Formula, Symmetry, Case, Functional, Remark, Result, measured
Hf2ZrNbO8 (hafnium zirconium niobium oxide), Pmm2, [100] axis strained uniaxially by +1%, DFT (PBEsol), -, "energy relative to the unstrained cell 0.824 meV/atom; uniaxial stress, positive in tension 2.659 GPa", -
Cr3Na2SbO8, R-3m, -, PBE+U, -, formation energy -2.21 eV per atom, -
SnPtS4, P-3m1, +1.5% biaxial strain in the (0001) plane, PET-OMAD-S+D3(BJ) (machine-learned potential), doubtful: it relaxed to a cell whose proportions differ from the given one's by over 8%, "energy relative to the unstrained cell 3.934 meV/atom; mean in-plane stress, positive in tension 2.304 GPa", -
ordered AlP0.25As0.75, Pmm2, -, GFN1-xTB (tight binding), -, lowest optical phonon at the zone centre (negative if imaginary) 57.37 cm⁻¹, -
YAgTe2 (yttrium silver telluride), P-421m, -, PBE0@PBE, -, calculated smallest direct gap 2.331 eV, -
hcp platinum, P63/mmc, -, DFT (r2SCAN), -, density 21.03 g/cm³; mean distance to the nearest neighbour 2.734 Å; lattice constant a 2.734 Å; lattice constant c 4.760 Å; shortest distance from Pt to another atom 2.734 Å, "Pt (native platinum, Fm-3m): density 21.45 g/cm³"
intermetallic GdNi2, Fd-3m, -, WC, -, net magnetic moment 0.00 μB per atom, "saturation moment per atom 2.206 μB (polycrystal, 5 K, magnetisation isotherm)"
Mg5Zn2Se7 (magnesium zinc selenide), Immm, -, rSCAN, -, calculated smallest direct gap 1.022 eV, -
lithium lanthanum tungstate (LiLaW2O8), I-4, -, DFT (PBEsol), -, calculated smallest direct gap 4.059 eV, -
SbNbS4, Cmmm, -, DFT (r2SCAN), -, density of states within about 0.2 eV of the Fermi level 0.256 states/eV per atom, -
Mo3VSe8 (molybdenum vanadium selenide), Pmm2, applied [001]–[010] shear of +1.5%, PBE+D3(BJ), -, density of states within about 0.4 eV of the Fermi level 0.284 states/eV per atom; energy relative to the unstrained cell 0.289 meV/atom; shear stress 0.315 GPa, -
LiBiBr4 (lithium bismuth bromide), -, freestanding sheet, LDA+SOC, doubtful, hole mass (harmonic mean over directions) 1.175 m_e, -
AlIn2P2Sb, P3m1, -, revPBE+D3(BJ), doubtful, density of states within about 0.2 eV of the Fermi level 0.052 states/eV per atom, -
ordered Ga0.5Al0.5Sb, R3m, -, HSE06@PBE, -, calculated smallest direct gap 0.625 eV, -
Mn3RhN (manganese rhodium nitride), Pm-3m, "ε_biax = +3.6% in the (001) plane, all other strains zero", DFT (r2SCAN), doubtful, density of states within about 0.2 eV of the Fermi level 1.447 states/eV per atom, -
rhodochrosite (manganese carbonate), R-3c, [11-20] axis strained uniaxially by +0.5%, DFT (PBEsol), -, mean transverse strain -0.181 %, -